DFT results

[PBEsol] Tl3Na6SbAs2O12 (I222): formation energy from the elements = -1.5 eV per atom
[r2SCAN] In4SeS4 (C2/m): ρ = 5.231 g/cm^3, mean distance to the closest neighbouring atom = 2.661 Å, a-axis lattice constant = 13.11 Å, lattice parameter b = 3.859 Å, unit-cell edge length c = 9.584 Å, conventional unit-cell parameter β = 119.2 degrees
[PBEsol] MgZn3Se3Te (Imm2): electron band mass = 0.11 m0
[r2SCAN+rVV10] La2Co2Si (R-3m): electronic density of states near the Fermi level (within about 0.2 eV) = 1.026 states/eV per atom
[r2SCAN] Cs2BaZn2Te4 (C2/m): cell volume per atom = 40 Å³ per atom
[rev-vdW-DF2] ordered Sn0.5Ge0.5Se (P2_1/c): formation energy from the elements = -0.4 eV per atom
[optB88-vdW] Au2PbSb (P4/mmm): elastic stiffness coefficient c44 = -1.67 GPa
[EAM (force field)] FeNi5 (Cmmm), +4.5% strain applied along the [001] axis: cell volume per atom = 11 Å³ per atom
[r2SCAN+SOC] Cs2NaVI6 (P-3m1): magnetic moment = 0.2 μB/atom
[PBEsol] PdNi4In (P-6m2): a-axis lattice constant = 4.195 Å, unit-cell edge length c = 5.024 Å, ρ = 9.890 g/cm^3, mean distance to the closest neighbouring atom = 2.423 Å
[PET-OMat-S (machine-learned potential)] AgNi2IO6 (R3) (remark: not the ground state; without LO-TO splitting): highest Γ-point phonon frequency = 614 cm^-1
[r2SCAN] NbNi7 (P-6m2): formation energy from the elements = -0.1 eV per atom
[HSE06] CuAu-ordered copper indium disulfide, +0.8% equibiaxial strain in (001): a-axis lattice constant = 3.976 Å, unit-cell edge length c = 5.455 Å, ρ = 4.670 g/cm^3, mean distance to the closest neighbouring atom = 2.379 Å, d_min(S–first shell) = 2.345 Å, longest S–X distance (X = first-shell neighbor) = 2.481 Å [lab value: unstrained CuInS2 (chalcopyrite, I-42d): density 4.75 g/cm³; unstrained CuInS2 (P-4m2): a = 3.932, c = 5.498 Å (single crystal, single-crystal X-ray diffraction)]
[PBEsol] platinum dinitride (Pa-3), +0.8% equibiaxial strain in (001): calculated min. direct gap = 1.672 eV
[PBEsol] MnTeS2 (R-3m), -2% biaxial strain in the (0001) plane: a-axis lattice constant = 3.283 Å, unit-cell edge length c = 23.79 Å, ρ = 5.532 g/cm^3, mean distance to the closest neighbouring atom = 2.385 Å, d_min(S–first shell) = 2.280 Å, longest S–X distance (X = first-shell neighbor) = 2.280 Å
[PBEsol] MgMnSe2 (P-4m2): a-axis lattice constant = 4.166 Å, unit-cell edge length c = 5.828 Å, ρ = 3.895 g/cm^3, mean distance to the closest neighbouring atom = 2.528 Å, d_min(Mn–first shell) = 2.515 Å, longest Mn–X distance (X = first-shell neighbor) = 2.515 Å